SCAN predicts that Ba₂Ru₂N₃F₃ [No. 42] (remark: doubtful: it includes the strain energy of another functional's geometry) has a formation enthalpy of -1.54 eV per atom.
When Cu2TlSe2 (I4/mmm) is measured, the formation enthalpy is -118.6 kJ/mol (298 K, EMF of cells with a Cu+ solid electrolyte). PW91 predicts that Cu2TlSe2 [I4/mmm] has a formation enthalpy of -0.25 eV per atom.
PET-OMat-S (machine-learned potential) predicts that RuCo₂NiSi₈ [No. 160] has a formation enthalpy of -0.39 eV per atom.
TPSS predicts that Cd₂Sb₂O₇ (cadmium pyroantimonate) [No. 227] (remark: doubtful: it includes the strain energy of another functional's geometry) has a formation enthalpy of -1.41 eV per atom.
PBE+D3(BJ) predicts that Sn2W2S7Se [Pm] has a formation enthalpy of -0.39 eV per atom.
r2SCAN predicts that Sr₂BiTaO₆ [No. 38] has a formation enthalpy of -2.62 eV per atom.
rev-vdW-DF2 predicts that ordered SnSe₀.₅Te₁.₅ [No. 156] has a formation enthalpy of -0.08 eV per atom.
PBEsol predicts that Ge₃C [No. 156] has a formation enthalpy of 0.57 eV per atom.
LAK gives Ta₂TiSi₆ [No. 21] (remark: doubtful: it includes the strain energy of another functional's geometry) a formation enthalpy of -0.39 eV per atom.
PBEsol predicts that a sheet of BiCl3 has a formation enthalpy of -1.02 eV per atom.
LDA gives ordered In₀.₅Ga₀.₂₅Al₀.₂₅Sb [No. 160] a formation enthalpy of -0.12 eV per atom.
r2SCAN predicts that YTiO₃ [No. 161] (remark: doubtful: it includes the strain energy of another functional's geometry) has a formation enthalpy of -3.47 eV per atom.